r2SCAN+D4 gives rock-salt manganese monoxide (remark: without LO-TO splitting) a highest phonon wavenumber at q = 0 (without LO–TO splitting) of 239 cm⁻¹. In experiments on it, the highest zone-centre phonon is 267 cm⁻¹ (295 K, infrared reflectivity).

PBE+D3 predicts that Ba2YTaO6 (Fm-3m) has a volume of 15.1 Å³ per atom.